Calculated properties

hexagonal Ir2PbGa2 (P6_3/mmc)
functional: vdW-DF3-opt1
cell volume per atom: 18.6 Å3/atom

cubic Mo3Fe (Pm-3n)
functional: HISS
cell volume per atom: 14.7 Å3/atom

monoclinic Mn2Ru5RhGa4 (Cm), +1% biaxial strain parallel to (010)
functional: PBEsol
remark: not the ground state
cell volume per atom: 13.3 Å3/atom

Zr4Ga3Al (Pmm2)
functional: r²SCAN
cell volume per atom: 19.4 Å3/atom

PdCd (Pm-3m)
functional: LDA
cell volume per atom: 16.2 Å3/atom
experiment: PdCd (P4/mmm): volume = 16.64 Å³/atom (diffraction)

tetragonal Mo2Al3 (I4/mmm), at 1.5 GPa
functional: r²SCAN
cell volume per atom: 15.1 Å3/atom

cubic KLaTa2O6 (Fm-3m)
functional: optB88-vdW
cell volume per atom: 13.2 Å3/atom

TiZnGa (P63/mmc)
functional: PET-OMat-S (machine-learned potential)
cell volume per atom: 15.5 Å3/atom

tetragonal ordered MnAu5Al0.5In0.5 (I4/mmm), ferromagnetic configuration
functional: PBEsol
cell volume per atom: 18.1 Å3/atom

orthorhombic NaK3ZrSe2S2 (Cmm2)
functional: LDA
cell volume per atom: 48.3 Å3/atom

monoclinic ordered Sr0.5Ba0.5O2 (C2/m)
functional: HSE06
cell volume per atom: 15.3 Å3/atom

monoclinic MgTiVO4 (Cm)
functional: PBEsol
remark: not the ground state
cell volume per atom: 10.1 Å3/atom

monoclinic LaYH2I4 (C2/m)
functional: rVV10
cell volume per atom: 28.5 Å3/atom

trigonal K2TiN2 (P-3m1), +1.2% biaxial strain parallel to (0001)
functional: HSE06
cell volume per atom: 18.9 Å3/atom

rhombohedral TaNbRuCo3 (R3m)
functional: MACE-MPA-0 (machine-learned potential)
cell volume per atom: 13.5 Å3/atom

orthorhombic Zr2MnIr2NiAl2 (Fmm2)
functional: PBEsol
cell volume per atom: 14.7 Å3/atom

monoclinic ordered In0.8Al0.2N (Cm), -1.5% biaxial strain parallel to (001)
functional: PET-OMat-S+D3(BJ) (machine-learned potential)
cell volume per atom: 14.3 Å3/atom

Rb2PdSSe (C2/m), C2/m order with 100% unlike pairs
functional: r²SCAN
cell volume per atom: 28.1 Å3/atom

triclinic C18H18Br2N2O2 (P-1)
functional: LDA
cell volume per atom: 9.2 Å3/atom
experiment: volume = 10.70 Å³/atom (296 K, diffraction)

monoclinic LaSc3As4Se4 (Pm), +0.75% biaxial strain parallel to (010)
functional: r²SCAN
cell volume per atom: 21.6 Å3/atom

InAl5As3Bi3 (P3m1)
functional: MACE-MPA-0 (machine-learned potential)
cell volume per atom: 29.2 Å3/atom

monoclinic Fe2CoMn3 (P2/m), -1.5% biaxial strain parallel to (010)
functional: MEAM (force field)
cell volume per atom: 11.7 Å3/atom

MgZnPI (Pmm2)
functional: PBEsol
cell volume per atom: 27.3 Å3/atom

alpha-MnSO4, -3.6% biaxial strain parallel to (001)
functional: PBEsol
cell volume per atom: 11.6 Å3/atom
experiment: unstrained MnSO4 (Cmcm): volume = 12.09 Å³/atom (diffraction)

Y2CI2 (P-3m1)
functional: SevenNet-l3i5+D3(BJ) (machine-learned potential)
cell volume per atom: 26.3 Å3/atom

trigonal Pt2Pd3Si4 (P3m1), at 2.5 GPa
functional: r²SCAN
cell volume per atom: 15.8 Å3/atom

tetragonal RhPdAs (P4/nmm), +0.8% axial strain in the [100] direction
functional: LDA
cell volume per atom: 14.9 Å3/atom

SnBi4S7 (Cm)
functional: r²SCAN
cell volume per atom: 26.4 Å3/atom

tetragonal Fr2PtF5 (P4/mmm)
functional: PBEsol
cell volume per atom: 22.9 Å3/atom

orthorhombic Al5N3PAs (C222_1)
functional: r²SCAN
cell volume per atom: 14.0 Å3/atom

tetragonal Sr4Au3Sb (I4/mmm), -2% biaxial strain parallel to (001)
functional: r2SCAN+SOC
cell volume per atom: 28.3 Å3/atom

orthorhombic PtNi5Si6 (Pmm2)
functional: HSE12s+SOC
cell volume per atom: 11.8 Å3/atom